Calculated properties

ScNbO4 in C2/m
functional: MS-B86bl
direction-averaged hole mass m<sub>h</sub> (harmonic mean): 5.949 mₑ

RbIrTe<sub>2</sub> in R-3m
functional: PET-OMAD-S (machine-learned potential)
bulk modulus B<sub>0</sub>: 48 GPa

KRuO3 in R-3m
functional: LDA
remark: doubtful: it includes the strain energy of another functional's geometry
E<sub>f</sub>: -1.70 eV atom⁻¹

ordered ZrS<sub>1.75</sub>Se<sub>0.25</sub>, I substitutional on S (site 3 of 3) in a sheet, sublattice concentration 1/21
functional: r2SCAN
remark: doubtful
vacuum work function: 4.97 eV

ZnV<sub>2</sub>O<sub>4</sub> in R3m
functional: HSE06
theoretical energy of the lowest unoccupied state relative to the highest occupied state: 2.186 eV
maximum site-projected spin moment: 1.656 Bohr magnetons
observed: ZnV2O4 (Fd-3m): ordered moment = 0.8 μB (for V)

Ca<sub>2</sub>AuCuP<sub>2</sub> in P-6m2, Mn substitutional on Au, sublattice concentration 1/4
functional: LDA
average DOS within approximately ±0.4 eV of the Fermi level: 0.279 states/eV per atom
spin polarisation near the Fermi level: -34.18 %
M<sub>tot</sub> per cell: 3.281 Bohr magnetons
maximum site-projected spin moment: 2.578 Bohr magnetons

PbSnS<sub>2</sub> in Pmmn, (100) facet, 6.2 Å slab
functional: HSE06
remark: doubtful
vacuum work function: 3.92 eV
observed: Sn0.5Pb0.5S (alloy, orthorhombic layered (SnS type), Pnma): work function = 4.2 eV (film, (100) face, UPS)

Y4GaAsS2 in P2/m, Cl substituting for S (site 2 of 2), 1 in 8
functional: HISS
average DOS within approximately ±0.4 eV of the Fermi level: 0.201 states/eV per atom